Computed values

With DFT (PBE), we obtain for CuPt-ordered In₂PAs (ε_biax = -1% in the (0001) plane) a volume of 27.8 Å^3/atom.

With DFT (r2SCAN), we obtain for hcp iridium (at 15 GPa) a volume of 13.8 Å^3/atom. Experimentally, Ir (Fm-3m) at ambient pressure has a volume of 14.15 Å³/atom (diffraction).